DFT results

Q: What does r2SCAN give for Mg1 O4 Sc2 (Cmce, no. 64) (in the MgLu2O4 lattice) (remark: doubtful)?
A: The hole mass (harmonic mean over directions) is 1.183 m_e.

Q: What does PET-OMAD-S (machine-learned potential) give for Ge2 Se1 Sn2 Te3 (Cmmm, no. 65) (remark: without LO-TO splitting)?
A: The highest zone-center phonon frequency is 152 cm⁻¹.

Task: estimate the PBEsol result for La2Zr2O7 (C2/m) (-3% biaxial strain in the (001) plane).
Answer: volume 17.5 Å³ per atom
In the lab, unstrained La2Zr2O7 (Fd-3m) shows a volume of 14.35 Å³/atom (diffraction).

Q: What does GFN1-xTB (tight binding) give for Ge1 Si5 (P2/c, no. 13)?
A: The volume is 22.4 Å³ per atom.

Q: What does Stillinger-Weber (force field) give for ordered ZnS0.5Se0.5 (Cm, no. 8) (uniaxial [100] strain of -1%)?
A: The volume is 21.4 Å³ per atom.

Q: What does HSE06 give for Cd2 Ga1 Li1 S4 (I-4, no. 82) ((001) biaxial strain, ε = +4.5%)?
A: The volume is 23.2 Å³ per atom.

Task: estimate the r2SCAN result for Cd3 Hg3 Se5 Te1 (P3m1, no. 156).
Answer: bulk modulus 49 GPa

Q: What does r2SCAN give for Cl5 K2 Ni1 (I4mm, no. 107)?
A: The elastic constant C44 is 5.21 GPa, the largest spin moment on one atom is 0.856 μB, the Poisson's ratio (Hill average) is 0.335, the longitudinal speed of sound in a polycrystal is 3.204 km/s, the transverse speed of sound in a polycrystal is 1.596 km/s and the elastic Debye temperature is 176.9 K.

Q: What does PET-OMat-S (machine-learned potential) give for Mn1 O6 Sc2 Ti1 (R3, no. 146)?
A: The lowest optical phonon at the zone centre (negative if imaginary) is 141.9 cm⁻¹.

Q: What does PET-MAD-S 1.6 (machine-learned potential) give for ordered Ir2Te1.25S1.75 (P1, no. 1) ((001) biaxial strain, ε = +1.2%)?
A: The energy relative to the unstrained cell is 5.181 meV/atom and the mean in-plane stress, positive in tension is 3.491 GPa.

Q: What does r2SCAN give for Pd4AuIn (C2/m) (+0.8% biaxial strain in the (001) plane)?
A: The longest distance from In to its first shell of neighbours is 2.867 Å and the strain normal to the (001) plane is -1.077 %.

Q: What does PET-MAD-S 1.6 (machine-learned potential) give for SrAg4 (I4/mmm) (+0.8% biaxial strain in the (100) plane)?
A: The energy relative to the unstrained cell is 0.474 meV/atom and the mean in-plane stress, positive in tension is 0.383 GPa.

Q: What does r2SCAN give for LaPd6Sb (P4/mmm)?
A: The volume is 17.4 Å³ per atom.

Task: estimate the r2SCAN result for Cd4 Hg1 Se3 Te2 (Cm, no. 8).
Answer: shortest distance from Hg to its first shell of neighbours 2.690 Å and longest distance from Hg to its first shell of neighbours 2.709 Å

Task: estimate the LDA result for La3Ru2NiSn3 (P-62m).
Answer: formation energy -0.57 eV per atom

Task: estimate the HSE06 result for rock-salt VN (Fm-3m) (at 4 GPa).
Answer: computed band gap 0.00 eV
Experimentally, VN (NaCl type, Fm-3m) at ambient pressure has a band gap of 0 eV (a metal, no gap).